## tetragonal LaVO4 (space group I41/amd)
hybrid DFT (HSE06) results
calculated smallest direct gap: 4.60 eV

## AlAs<sub>3</sub>Sr<sub>3</sub> (space group #64)
Boltzmann equation in the hybrid HSE06 results
wave-like tunneling fraction of κ<sub>L</sub> at 300 K from the Boltzmann transport equation with HSE06: 13.00 %
HSE06 Boltzmann-transport lattice thermal conductivity anisotropy (highest/lowest direction) at 300 K: 1.26
smallest principal value of the HSE06 BTE lattice thermal conductivity tensor at 300 K: 1.49 W/(m·K)
HSE06 mean relative line width of the phonon modes at 300 K from the Peierls-Boltzmann equation: 1.60 %
Tr(κ<sub>ph</sub>)/3 at 300 K at the HSE06 level: 1.62 W/(m·K)

## Ca4CdTl3 (space group I4/mmm)
DFT (r2SCAN) results
bulk modulus B: 37 GPa

## CdHg<sub>3</sub>Te<sub>4</sub> (space group #215)
Boltzmann equation in r2SCAN+rVV10 results
off-diagonal share of the phonon thermal conductivity at 300 K (r2SCAN including dispersion interactions): 14.8 %
mean relative phonon linewidth at 300 K (dispersion-corrected r2SCAN): 6.4 %

## Ag2HgSiTe3Se (space group Cm)
r2SCAN+rVV10 results
net magnetic moment μ: 0.00 μ_B/atom

## monoclinic Ga2S3 (space group Cc)
DFT (r2SCAN) results
average volume per atom: 22.0 Å^3/atom
experiment: volume = 21.34 Å³/atom (294 K, diffraction)

## CuV2O6 (space group P-1), temperature: 300
Boltzmann equation in PBEsol results
mean frequency-normalised phonon broadening at 300 K from Boltzmann transport with the PBEsol functional: 4.46 %
interband tunnelling share of κ<sub>lat</sub> at 300 K (Boltzmann equation, PBEsol functional): 13.98 %

## double perovskite Ba<sub>2</sub>MnO<sub>6</sub>W (space group #225)
r2SCAN+U, with HSE06's ε∞ results
static k value: 30.7

## Nd4AsTe3 (space group C2/m)
r2SCAN+rVV10 results
formation enthalpy: -1.77 eV per atom

## Co3Al2Si3O12 (space group Ia-3d)
r2SCAN+U results
formation enthalpy: -2.64 eV per atom

## Ga<sub>2</sub>O<sub>4</sub>Pb (space group #40)
r2SCAN+rVV10 results
max. principal κ<sub>L</sub> (300 K, BTE, r2SCAN): 1.49 W/(m·K)

## NbW<sub>3</sub> (space group #225)
r2SCAN+rVV10 results
average volume per atom: 16.2 Å^3/atom